Crystal  Space group  Case  Method  Mean atomic volume [Å³/atom]  measured
YZrPt4  F-43m  -  GGA-PBEsol  17.7  -
monoclinic CdHgCl4  C2/m  -  DFT-LDA  23.2  -
monoclinic Nb6C5  -  +2.4% axial strain in the [100] direction  GGA-PBE  12.4  unstrained Nb6C5 (C2/m): volume 12.00 Å³/atom (diffraction)
tetragonal GeScGaTe4  I-4m2  -  PET-MAD-S 1.6 (machine-learned potential)  28.6  -
hexagonal gallium monosulfide  -  (0001) in-plane biaxial strain of +1.6%  PET-OMat-S+D3(BJ) (machine-learned potential)  22.1  unstrained GaS (P63/mmc): volume 21.57 Å³/atom (diffraction)
orthorhombic nickel monosilicide  Pnma  +1.2% axial strain in the [001] direction  DFT-LDA  11.6  unstrained NiSi (Pnma): volume 12.09 Å³/atom (diffraction)
alpha-NbPd3  -  -  r²SCAN  15.3  volume 14.90 Å³/atom (diffraction)
GaAlNP  R3m  at 5 GPa  PET-MAD-S 1.6 (machine-learned potential)  14.8  -
monoclinic SnSi2  C2/m  -  MACE-MPA-0 (machine-learned potential)  24.9  -
monoclinic zirconium(IV) molybdate  C2/c  (010) in-plane biaxial strain of -3%  PET-OMat-S (machine-learned potential)  13.4  unstrained ZrMo2O8 (C2/c): volume 13.00 Å³/atom (diffraction)
B2 ScPt  -  -  GGA-PBE  18.0  volume 17.48 Å³/atom (diffraction)
B1 cadmium monoxide  -  -  PBE+D3(BJ)  13.1  volume 12.95 Å³/atom (diffraction)